Formula & Space group & Case & Theory & Theoretical E$_{gap}$ [eV] & lab value \\
\hline
HfTi2Au2NiAl3 & Amm2 & on the lattice of HfTi2Rh2NiAl3 & HSE06 & 0.00 & - \\
ScAlBi$_{2}$O$_{6}$ & No. 8 & - & PBEsol & 2.21 & - \\
KTl$_{2}$InBr$_{4}$ & No. 10 & -2.4% biaxial strain in the (100) plane & PBE0 & 2.97 & - \\
InAl$_{2}$P$_{3}$ & No. 119 & -1% biaxial strain in the (001) plane & DD-PBE0 & 2.07 & - \\
ZnCd$_{4}$Se$_{5}$ & No. 160 & - & TM & 0.79 & - \\
Sr3Ca5As4 & C2 & +3.38% shear strain between [010] and [001] & r²SCAN & 0.00 & - \\
Ba$_{3}$P$_{6}$N$_{8}$O$_{6}$ & No. 147 & - & LDA & 4.45 & - \\
K$_{2}$TiTeO$_{6}$ & No. 225 & on the lattice of K2HfTeO6 & PBEsol & 0.88 & - \\
OCl2 & I41/amd & - & HSE06+D3(BJ) & 3.03 & - \\
half-Heusler TiPtGe & F-43m & - & HSE06 & 1.66 & - \\
TaW$_{2}$S$_{4}$ & No. 12 & - & r²SCAN+D3(BJ) & 0.00 & - \\
GaAl$_{7}$P$_{8}$ & No. 156 & - & PBEsol & 1.63 & - \\
Ir5Cu & P4/mmm & - & HSE06 & 0.00 & - \\
Cs3TaO2S2 & Imm2 & at 1 GPa & HSE06 & 4.26 & - \\
In$_{2}$SnTeO$_{8}$ & No. 65 & at 6 GPa & r²SCANh & 2.67 & - \\
Cu$_{2}$ZnCl$_{4}$ & No. 111 & - & DD-RSH-CAM & 5.37 & - \\
rubidium tellurite (Rb$_{2}$TeO$_{3}$) & No. 150 & -0.75% biaxial strain in the (0001) plane & HISS & 5.32 & - \\
Mn2Co3Al & Cmmm & +2.25% biaxial strain in the (100) plane, other dimensions held & PBEsol & 0.00 & - \\
Ti$_{2}$ZrS$_{5}$Se & No. 156 & - & HSE12s+SOC & 0.28 & - \\
barium aluminum niobate (Ba$_{2}$AlNbO$_{6}$) & No. 225 & on the lattice of Ba2AlBiO6 & r²SCAN & 3.37 & - \\
Ta$_{6}$C$_{5}$ & No. 12 & -2% biaxial strain in the (001) plane & HSE06 & 0.00 & - \\
Sr$_{8}$RuPt$_{3}$ & No. 221 & - & HSE06 & 0.00 & - \\
PtAu3 & Pmm2 & - & BEEF-vdW & 0.00 & - \\
LaTaN$_{2}$O & No. 46 & - & HSE06 & 1.89 & LaTaN2O (C2/m): band gap 1.99 eV (powder, diffuse reflectance) \\
PbTi2O5 & Pmmn & - & HSE06 & 3.76 & - \\
La$_{2}$Cu$_{2}$I & No. 187 & - & v2-sregTM & 0.00 & - \\
FeAs$_{2}$O & No. 26 & -3.6% uniaxial strain along [100], other dimensions held & HSE06+D3(BJ) & 1.71 & - \\
Ta$_{2}$TiSi$_{2}$C$_{5}$ & No. 156 & -3% biaxial strain in the (11-20) plane & HSE06 & 0.00 & - \\
MgY$_{2}$Te$_{4}$ & No. 166 & - & DD-RSH-CAM & 2.08 & - \\
Mg3CuS3Se & Cm & - & HSE06 & 0.00 & - \\
ScRhCuSi$_{2}$ & No. 119 & - & BEEF-vdW & 0.00 & - \\
TiSn$_{3}$Se$_{8}$ & No. 10 & +1.2% uniaxial strain along [100] & HSE06+D3(BJ) & 0.00 & - \\